tetragonal EuIr2Si2 (#139)
functional: PBE+D3
longitudinal sound velocity: 5.06 km s⁻¹
shear-wave speed: 3.02 km s⁻¹
θD: 388 K
expt.: Debye temperature = 270 K (single crystal, calorimetric, low-temperature specific heat)

tetragonal BaMn2As2 (#139)
functional: RPBE
longitudinal sound velocity: 3.73 km s⁻¹
shear-wave speed: 2.16 km s⁻¹
θD: 247 K
expt.: Debye temperature = 246 K (tetragonal ThCr2Si2-type, calorimetric, low-temperature heat capacity)

hexagonal EuIn2As2 (#194)
functional: BLYP
longitudinal sound velocity: 3.44 km s⁻¹
shear-wave speed: 2.04 km s⁻¹
θD: 215 K

chalcopyrite CdSnP2
functional: OFR2
longitudinal sound velocity: 4.67 km s⁻¹
shear-wave speed: 2.47 km s⁻¹
θD: 278 K
expt.: Debye temperature = 264 K (chalcopyrite)

B32 LiIn
functional: optB88-vdW
longitudinal sound velocity: 2.98 km s⁻¹
shear-wave speed: 1.27 km s⁻¹
θD: 120 K

cubic HfRh3 (#221)
functional: r²SCAN
longitudinal sound velocity: 5.51 km s⁻¹
shear-wave speed: 3.06 km s⁻¹

Ir
functional: GGA-PBE
longitudinal sound velocity: 5.41 km s⁻¹
shear-wave speed: 3.17 km s⁻¹
θD: 428 K
expt.: longitudinal speed of sound = 5285 m/s, or 5.285 km/s (polycrystal, 293 K), transverse speed of sound = 3050 m/s (fcc), Debye temperature = 420 K (calorimetric, fit of specific heat)

hexagonal V2CAs (#194)
functional: r2SCAN+D3
longitudinal sound velocity: 7.74 km s⁻¹
shear-wave speed: 4.48 km s⁻¹
θD: 650 K
expt.: Debye temperature = 444 K (211 MAX phase, calorimetric)

B2 CsCl
functional: RPBE
longitudinal sound velocity: 2.13 km s⁻¹
shear-wave speed: 1.08 km s⁻¹
θD: 88.6 K
expt.: longitudinal speed of sound = 2.82 km/s (CsCl type, 286 K, Hill average from single-crystal constants, ultrasonic pulse), transverse speed of sound = 1.586 km/s (CsCl type, 298 K, Hill average from single-crystal constants, ultrasonic pulse), Debye temperature = 174 K (CsCl type, calorimetric)

cubic AuIn2 (#225)
functional: BEEF-vdW
longitudinal sound velocity: 2.60 km s⁻¹
shear-wave speed: 1.27 km s⁻¹
θD: 142 K
expt.: Debye temperature = 187 K

orthorhombic YNiC2 (#38)
functional: revPBE
longitudinal sound velocity: 6.87 km s⁻¹
shear-wave speed: 4.00 km s⁻¹
θD: 565 K
expt.: YNiC2 (Cm): Debye temperature = 582 K (calorimetric, relaxation calorimetry)

cubic perovskite BaIrO3
functional: BEEF-vdW
longitudinal sound velocity: 5.06 km s⁻¹
shear-wave speed: 2.58 km s⁻¹
θD: 360 K
expt.: BaIrO3 (3C): Debye temperature = 335 K (calorimetric, low-temperature specific heat)

body-centered cubic Ta
functional: r2SCAN+rVV10
longitudinal sound velocity: 4.22 km s⁻¹
shear-wave speed: 2.02 km s⁻¹
θD: 259 K
expt.: longitudinal speed of sound = 4.1 km/s (polycrystal, 293 K), transverse speed of sound = 2090 m/s (isotropic, derived from tabulated elastic moduli), Debye temperature = 240 K (bcc)

CsCl-type TlBr (#221)
functional: r²SCAN
longitudinal sound velocity: 2.27 km s⁻¹
shear-wave speed: 1.18 km s⁻¹
θD: 123 K
expt.: longitudinal speed of sound = 2.142 km/s (CsCl type, single crystal, 298 K, Hill average of single-crystal constants, ultrasonic pulse), transverse speed of sound = 1.096 km/s (CsCl type, single crystal, 298 K, Hill average of single-crystal constants, ultrasonic pulse), Debye temperature = 114 K (from elastic constants)

hcp Tm (#194)
functional: vdW-DF3-opt2
longitudinal sound velocity: 3.08 km s⁻¹
shear-wave speed: 1.82 km s⁻¹
θD: 195 K
expt.: longitudinal speed of sound = 3.009 km/s (293 K), transverse speed of sound = 1.77 km/s, Debye temperature = 200 K (low-temperature limit)

Th3P4-type La3Se4
functional: r2SCAN+D3
longitudinal sound velocity: 4.07 km s⁻¹
shear-wave speed: 2.05 km s⁻¹
θD: 230 K
expt.: Debye temperature = 195 K (calorimetric)